Computed values

Formula, Symmetry, Case, Theory, Average volume per atom [Å³ per atom], measured
CaLu₂O₄, #227, -, PBEsol, 14.7, CaLu2O4 (Pnma): volume = 13.29 Å³/atom (diffraction)
TbSc2ZrP4, I4/mmm, -, r2SCAN, 19.8, -
K₄Mo₃O₁₀(OH)₂, #1, -, r2SCAN, 16.6, -
CaAl₂O(BO₃)₂, #167, -, r2SCAN, 13.1, -
LaRe₂, #227, -, PBE, 20.1, -
B2 LuRh, -, -, PBE, 19.0, volume = 18.53 Å³/atom (diffraction)
DyPtAs, #194, -, r2SCAN, 20.0, -
Cs3I2Cl, P-3m1, -, r2SCAN+rVV10, 43.0, -
MgRhAu, P4/nmm, -, r2SCAN, 16.0, -
BaPd2Si, Pnma, -, PBEsol, 22.2, -
Zn₂P₂O₇, #31, -, r2SCAN, 15.7, "Zn2P2O7 (C2/c): volume = 11.02 Å³/atom (350 K, diffraction)"
orthorhombic RuB₂, -, -, r2SCAN+rVV10, 8.9, volume = 8.97 Å³/atom (diffraction)
HgBe₁₄S₁₅, #82, -, r2SCAN, 15.1, -
GdPt₃Ge, #99, -, r2SCAN, 18.8, -
Zn, #164, -, PBEsol, 14.2, Zn (P63/mmc): volume = 15.21 Å³/atom (diffraction)
GdAlSi, #187, -, r2SCAN, 20.4, -
KNaO, #129, -, r2SCAN, 16.2, -
Ba2ScAgSi2, P-4m2, -, r2SCAN+rVV10, 27.3, -
Sr2Ru2Al, Cmce, -, r2SCAN, 23.5, -
LiTl₂InCl₆, #225, -, r2SCAN+rVV10, 24.9, -
Na₃BaAcO₄, #1, -, r2SCAN, 17.9, -
NaLuS₂, #166, -, r2SCAN, 21.6, "volume = 21.69 Å³/atom (300 K, diffraction)"
RuGe, #221, -, r2SCAN, 13.6, -
TlInCl₆, #12, -, r2SCAN+rVV10, 26.2, -
Cu2WTe4, I-42m, -, r2SCAN, 29.3, -
YTeBr, #59, -, r2SCAN+D4, 35.2, -
CuZrTe₂, #164, -, r2SCAN+rVV10, 23.1, -
Pt₂In₂Sn, #194, -, r2SCAN, 21.3, -
Sc₂Au₃, #139, -, r2SCAN, 18.8, -
CeTaC₂, #227, -, r2SCAN, 13.8, -
CaTa6Ru3, P4/mmm, no spin, r2SCAN, 17.4, -
half-Heusler YPdBi, -, -, r2SCAN+rVV10, 24.6, -